When Pb3CdTeS3 (space group Pmmm) is calculated with DFT-PBEsol, the average volume per atom is 26 Å^3/atom. We ran DFT-PBEsol on C2 Ga1 Si1 Ti4 (space group P$\bar{6}$m2, #187) and found that its c$_{33}$ is 309.8 GPa, its c$_{44}$ is 132.6 GPa, its polycrystalline Poisson's ratio ν (Hill average) is 0.198, its longitudinal acoustic velocity (polycrystalline average) is 8.086 km s⁻¹, its aggregate shear-wave velocity V$_S$ is 4.960 km s⁻¹ and its Debye temperature derived from elastic moduli is 694.0 K. When Bi1 In1 O8 Ta2 (space group P$\bar{1}$, #2) is calculated with DFT-r2SCAN (remark: doubtful: the cell and its end members may not have kept one structure), the E$_{mix}$ (ref. BiTaO$_4$ and InTaO$_4$, both P$\bar{1}$) is 7.884 meV per atom. We ran r²SCAN+D3(BJ) on Au3 Se1 Ta1 Te3 (space group R3m, #160) and found that its enthalpy of formation is -0.2 eV atom⁻¹. When YN (space group P63/mmc) is calculated with SevenNet-0 (machine-learned potential), the average volume per atom is 17 Å^3/atom. Experimentally, YN (Fm-3m) has a volume of 14.65 Å³/atom (diffraction). When Ba1 Fe1 O6 Sr1 Ta1 (space group F$\bar{4}$3m, #216) is calculated with PBE0 (remark: not the ground state), the average volume per atom is 13 Å^3/atom. We ran DFT (LDA) on Sr3CaF8 (space group I4/mmm) and found that its average volume per atom is 15 Å^3/atom. We ran MACE-MPA-0 (machine-learned potential) on Hf1 N1 Pt1 Zr1 (space group P$\bar{6}$m2, #187) and found that its frequency of the lowest Γ-point optical mode (negative values denote imaginary frequencies) is 45.59 1/cm. We ran DFT-r2SCAN on Ag2 Ti1 (space group P4/nmm, #129) and found that its basal-plane resistivity due to electron-phonon scattering at 300 K is 15.49 μΩ·cm, its phonon-limited electrical resistivity ρ$_c$ at 300 K is 20.22 μΩ·cm, its electron-phonon coupling strength λ is 0.616 and its mean free path l$_e$ of conduction electrons at 300 K is 10.91 nm. We ran DFT-r2SCAN on Mg2 O8 Os1 Ru1 (space group P2, #3) and found that its theoretical E$_g$ is 0.0 eV. We ran DFT-HSE06 on C1 Si1 Y3 (space group Pm$\bar{3}$m, #221) and found that its polycrystalline Poisson's ratio ν (Hill average) is 0.187, its longitudinal acoustic velocity (polycrystalline average) is 6.337 km s⁻¹, its aggregate shear-wave velocity V$_S$ is 3.932 km s⁻¹ and its Debye temperature derived from elastic moduli is 461.0 K. When Ca1 S3 Sn2 (space group I4/mmm, #139) (+1% uniaxial strain along [100]) is calculated with DFT-r2SCAN, the theoretical lowest direct bandgap is 0.328 eV.